Computed values

orthorhombic Ag2SiO3 in P2_12_12_1, No. 19 by r2SCAN → VB1–VB2 splitting 0.00 eV
tetragonal Sr2PdZn4Ge3 in P-4m2, No. 115 by r2SCAN → shortest Zn–Ge bond length 2.51 Å, shortest Pd–Zn bond length 2.55 Å, shortest Sr–Ge bond length 3.30 Å
Mg4AuGa3 in P4/mmm by r2SCAN → modulus of elasticity in shear 19.1 GPa, Young's modulus E 52.1 GPa, Poisson's ratio 0.36, mass per unit volume 5.73 g/cm3, bulk modulus B 62.0 GPa, Ranganathan–Ostoja-Starzewski anisotropy index 4.3
tetragonal Zr4GaSb in P4/mcc, No. 124 by r2SCAN → electric field gradient Vzz at Zr 3.47 ×10²¹ V/m², Zr quadrupolar asymmetry parameter ηQ 0.46, Zr quadrupolar coupling magnitude 14.8 MHz, Zr NQR frequency ν_NQR (highest line) 4.27 MHz, electric field gradient Vzz at Ga 7.19 ×10²¹ V/m², Ga quadrupolar asymmetry parameter ηQ 0.00
monoclinic GaCr5S8 in Cm, No. 8 by r2SCAN → electron effective mass 2.10 m_e
orthorhombic MnN in Pmmn, No. 59 by r2SCAN → logarithmic derivative of the magnetic moment with respect to volume 0.53, bulk modulus B 87.8 GPa; vs measured: MnN (I4/mmm): bulk modulus 173 GPa (powder, X-ray diffraction in a diamond anvil cell)
monoclinic Ac2FeSnO6 in P2_1/c, No. 14 by r2SCAN+U → formation energy from the elements -2.83 eV per atom
CaIrF6 in R-3 by r2SCAN → C15 -5.1 GPa
orthorhombic TbNiGa2 in Cmcm, No. 63 by r2SCAN → 450 nm reflectance 46 %, 550 nm reflectance 51 %, 633 nm reflectance 61 %, 650 nm reflectance 62 %
triclinic C17H14Cu2I2NP in P-1, No. 2 by r2SCAN+rVV10 → dE_g/dP -172 meV/GPa, computed volume deformation potential of the band gap aV 1.63 eV, bulk modulus B 9.5 GPa
triclinic C10H8N6O7 in P-1, No. 2 by r2SCAN+rVV10 → average net Bader charge per C atom 0.47 e, average net Bader charge per H atom 0.30 e, average net Bader charge per O atom -0.60 e, average net Bader charge per N atom -0.49 e
Ta2NbMoB4 in Amm2 by r2SCAN → hyperbolic window width 0.00 eV, absorptive part ε2 of the interband dielectric function averaged from 800 to 2500 nm 33
hexagonal CaGa2As2 in P6_3/mmc, No. 194 by r2SCAN shifted to the HSE06 gap → RI (long-wavelength limit) 3.39, high-frequency dielectric constant 11.5, n(589 nm) 3.97, birefringence in the long-wavelength limit 0.147, Δn at 589 nm 0.014, E_onset (direct absorption, α = 1/μm) 1.09 eV
LaBiO3 in Pnma by r2SCAN → VB1–VB2 splitting 0.28 eV
rhombohedral Ni2RhSn4 in R-3m, No. 166 by r2SCAN → (ρλ)_max (worst transport axis) 23.4 ×10⁻¹⁶ Ω m²
hexagonal HfNiP in P-6m2, No. 187 by r2SCAN → abs. cross section per particle volume (small sphere in water, 400–700 nm) 13 μm²/μm³, abs. cross section per particle volume (small sphere in water, 700–1350 nm) 6.2 μm²/μm³